| crystal | symmetry | system | theory | ΔG_pbx (pH 0, 0.3 V) [eV per atom] | dissolved plus gaseous atom fraction on an O- and H-free basis (pH = 0, E = 0.3 V) [%] | V(O-containing solid products)/V(parent) at pH 0, E = 0.3 V |
|---|---|---|---|---|---|---|
| TaWCN | Pmm2 | pH: 0 | a Pourbaix diagram (r2SCAN, with tabulated energies of ions and oxides) | 1.53 | 50 | 2.4 |